gallium(III) nitride, +1.5% biaxial strain in the (11-20) plane by GW (G0W0 from PBE) -> calculated bandgap energy 2.43 eV; vs measured: unstrained GaN (P63mc): band gap = 3.45 eV (298 K, direct)
ordered AuBr₀.₅Cl₀.₅ [I4₁md] by optB88-vdW (remark: doubtful: it includes the strain energy of another functional's geometry) -> formation enthalpy -0.29 eV atom⁻¹
alpha-cristobalite silicon dioxide [P4₁2₁2] by DFT-LDA -> formation enthalpy -3.16 eV atom⁻¹; vs measured: formation enthalpy = -3.138 eV/atom (298 K)
monoclinic HfO2 [P21/c] by DFT (PBEsol) -> compression modulus 196 GPa; vs measured: bulk modulus = 195 GPa (X-ray diffraction under pressure)
CuRh [Pmma], +1.2% uniaxial strain along [010] by DFT (PBEsol) -> magnetic moment per atom 0.36 μB per atom
CoFeNi₄Pt₂ [Pmmm], +0.8% biaxial strain in the (001) plane by EAM (force field) -> E(ε) − E(0) 0.646 meV atom⁻¹, mean in-plane stress (negative in compression) 1.076 GPa
Co₃MoRu₃Ti [P-4m2] by MACE-MPA-0 (machine-learned potential) -> formation enthalpy -0.10 eV atom⁻¹
ordered Si₀.₅Ge₀.₅ [P6₃/mmc] by r2SCAN meta-GGA -> density of states N(E) averaged over approximately E_F ± 0.2 eV 0.337 states/eV per atom, average Fermi velocity 11.83 10⁵ m/s, modulus of rigidity (Hill average) 32.56 GPa, VRH-averaged elastic modulus E 86.11 GPa, energy relative to the P3m1 phase 456.2 meV atom⁻¹, Poisson's ratio (Voigt–Reuss–Hill average) 0.323
lanthanum tritelluride, two-dimensional structure, on the lattice of ThTe3 by PET-OMat-S (machine-learned potential) (remark: without LO-TO splitting) -> highest optical phonon frequency at Γ 151 cm^-1
Hf3Nb4C3N4 [Cm], -1% uniaxial strain along [010] by DFT (PBEsol) -> density of states N(E) averaged over approximately E_F ± 0.4 eV 0.337 states/eV per atom, E(ε) − E(0) 1.550 meV atom⁻¹, uniaxial stress σ (positive in tension) -4.377 GPa
PdAu [R-3m] by r2SCAN meta-GGA -> density of states N(E) averaged over approximately E_F ± 0.2 eV 0.578 states/eV per atom, average Fermi velocity 5.523 10⁵ m/s
AgCuPdSn [Pm], -2.4% biaxial strain in the (100) plane by r2SCAN meta-GGA -> calculated bandgap energy 0.00 eV
HfNZr [Cmmm] by TPSS -> calculated bandgap energy 0.00 eV
ordered MnP₀.₅As₀.₅ [Pmn2₁], +3% biaxial strain in the (001) plane, other dimensions held by DFT (PBEsol) (remark: doubtful: the average over energy may be far from the value at the Fermi level itself, and can even change the other way) -> density of states N(E) averaged over approximately E_F ± 0.2 eV 0.571 states/eV per atom
PSbZn₃ [Pmm2], -1.2% biaxial strain in the (001) plane by MACE-MPA-0 (machine-learned potential) -> V/N 21.7 Å^3/atom
Br₅CdClCs₂Sn [Amm2] by DFT (PBEsol) -> density 4.436 g/cm3, mean nearest-neighbour distance 2.951 Å, lattice parameter a 5.691 Å, b 11.22 Å, c-axis lattice parameter 10.93 Å, average distance from the Cd site to its 6 nearest neighbors 2.741 Å